Calculated properties

When SrGa2Te4 (I4/mcm) is measured, the band gap is 0.93 eV (powder, 295 K, diffuse reflectance). When SrGa2Te4 (Fddd) is calculated with r2SCANh, the theoretical smallest direct gap is 1.69 eV, the theoretical band-gap energy (incl. SOC) is 1.48 eV, the mass density is 5.18 g/cm^3 and the E_hull (compound itself excluded from the hull) is -23 meV atom⁻¹.
Experiment gives BiInO3 (Pnma) a volume of 13.99 Å³/atom (diffraction). When orthorhombic bismuth indate (Pnma, No. 62) is calculated with r2SCANh, the mean atomic volume is 13.6 Å³/atom.